Calculations on InAlP2 (P-4m2) (+2% biaxial strain in the (001) plane) with GW (G0W0 from PBE) (remark: doubtful: the k-mesh, or the interpolation on it, may be too coarse) yield a calculated minimum direct energy gap of 1.944 eV. In the lab, Al0.5In0.5P (alloy, F-43m) shows a smallest direct gap of 2.61 eV (film, 6e+17 carriers per cm³, p-type cladding layer in laser structure, photoreflectance).

With PBE0@PBE, we obtain for petedunnite (CaZnSi2O6) (C2/c) a calculated minimum direct energy gap of 7.390 eV.

Calculations on Ge4SSe3 (Pm) (+1% uniaxial strain along [010], other dimensions held) with HSE06@PBE yield a calculated minimum direct energy gap of 1.558 eV.

Calculations on HgMgS2 (P6_3mc) with PBEsol yield a calculated minimum direct energy gap of 0.708 eV.

Calculations on Cs2NaLaCl6 (P4/mmm) (at 6 GPa) with r²SCAN yield a calculated minimum direct energy gap of 4.321 eV.

Calculations on Ge5Si9 (Cm) (+2.4% shear strain between [001] and [010]) with PW91 yield a calculated minimum direct energy gap of 0.987 eV.

Calculations on CdZnSeTe (R3m) (-3.6% biaxial strain in the (10-10) plane, other dimensions held) with PBE yield a calculated minimum direct energy gap of 0.767 eV.

With HSE06+D3(BJ), we obtain for GeSiO4 (C222_1) (+1% biaxial strain in the (010) plane) a calculated minimum direct energy gap of 6.302 eV.

Calculations on AlIn3P4 (P-43m) (+2% uniaxial strain along [110]) with HSE06@PBE yield a calculated minimum direct energy gap of 1.858 eV. Experiment gives AlIn3P4 (alloy, P63mc) a band gap of 2.05 eV (nanostructure, 300 K, cathodoluminescence).

Calculations on CaAl2HfO6 (P4/mmm) with HSE06@PBE yield a calculated minimum direct energy gap of 4.814 eV.

Calculations on ZrHfO4 (P-4m2) (+2% biaxial strain in the (001) plane, other dimensions held) with HSE06@PBE yield a calculated minimum direct energy gap of 6.066 eV.

Calculations on vacancy-ordered double perovskite Rb2PtBr6 (Fm-3m) with PBE yield a calculated minimum direct energy gap of 1.280 eV.

Calculations on SiO2 (P6322) (+1.5% biaxial strain in the (11-20) plane) with PBE+D3 yield a calculated minimum direct energy gap of 5.411 eV. Experimentally, unstrained SiO2 (P42/mnm) has an optical gap of 8.75 eV (single crystal, 290 K, optical absorption threshold).

Calculations on Cd2MgSeTe2 (P3m1) (+2% biaxial strain in the (0001) plane) with PBE0@PBE yield a calculated minimum direct energy gap of 1.854 eV.

Calculations on Ga3Al2Sb5 (R3m) (-1.5% uniaxial strain along [11-20]) with r²SCAN yield a calculated minimum direct energy gap of 0.415 eV. In experiments on Al0.4Ga0.6Sb (alloy, F-43m), the band gap is 1.16 eV (300 K, cast ingot, p-type 8.6e17 to 2.8e18 cm-3, optical).

Calculations on fluorite-type MgF2 with PBE+D3 yield a calculated minimum direct energy gap of 6.886 eV. As measured, MgF2 (P42/mnm) has a band gap of 12.4 eV (reflectance).